Calculated properties

| crystal | space group | system | method | remark | m_e* [m0] | experiment |
|---|---|---|---|---|---|---|
| InAl3P3Sb | Pmm2 | - | r2SCAN | - | 0.30 | - |
| Mg2GeO4 | Fd-3m | at 2.5 GPa | HSE06 | - | 0.35 | - |
| CdY2S4 | Fd-3m, No. 227 | on the lattice of Sc2CdS4 | PBEsol | - | 0.22 | - |
| ordered InAl0.5Ga0.5Se3 | P1, No. 1 | +2.25% uniaxial strain along [001] | PBEsol | - | 0.13 | - |
| AlAgBaF6 | P312, No. 149 | - | AM05 | - | 0.62 | - |
| bismuthinite (Bi2S3) | Pnma | - | rev-vdW-DF2 | - | 0.51 | electron mass = 0.76 m_e (polycrystal, 3.4e+19 carriers per cm³, 295 K) |
| MgCN2 | R-3m, No. 166 | -1.5% biaxial strain in the (11-20) plane | r2SCAN | doubtful | 0.95 | - |
| Cu4La4O4SSe3 | P4mm, No. 99 | -0.8% uniaxial strain along [110] | r2SCAN | - | 0.58 | - |
| CdCaPH | P6_3mc, No. 186 | +2% biaxial strain in the (0001) plane | HSE06 | doubtful | 0.46 | - |
| NiAs-type MgTe | P63/mmc | +0.5% uniaxial strain along [1-100] | r2SCAN | - | 0.29 | - |
| Mg3S2Te | Immm, No. 71 | - | r2SCAN-L | doubtful | 0.33 | - |
| AlNF | C2/m, No. 12 | - | TASK | - | 0.36 | - |
| AgK2Cs3Sb2 | R-3m, No. 166 | -3.6% biaxial strain in the (10-10) plane, other dimensions held | r2SCAN | - | 0.63 | - |
| Al8P5Sb3 | Amm2 | - | r2SCAN | doubtful | 0.35 | - |
| ordered Mg0.4Cd0.2Zn0.4Se | I-4m2, No. 119 | +1.2% uniaxial strain along [100] | r2SCAN | - | 0.16 | - |
| PbGe6Se3Te4 | R3m, No. 160 | - | optB88-vdW | - | 0.35 | - |
| SnMg2S4 | Fd-3m, No. 227 | - | PBEsol | - | 0.10 | - |
| C4H5NO4S | P-1, No. 2 | - | HSE06+D3(BJ) | - | 2.65 | - |
| C12H28NiP2Se4 | P2_1/c, No. 14 | at 4.5 GPa | LDA | - | 1.95 | - |
| ordered CdS0.5Te0.5 | I-42d, No. 122 | - | PBEsol | - | 0.08 | - |
| ordered AgAl0.5Ga0.5S2 | I-42m, No. 121 | - | PBEsol | - | 0.17 | - |
| Sn2Pb2MgTe5 | R3m, No. 160 | - | revTPSS | - | 0.19 | - |
| C8H6S2 | P2_1/c, No. 14 | +1.5% uniaxial strain along [001] | SCC-DFTB+LJ (tight binding) | - | 7.47 | - |
| tetragonal CHN | I4mm, No. 107 | at 3 GPa | PBEsol+D3 | - | 1.50 | - |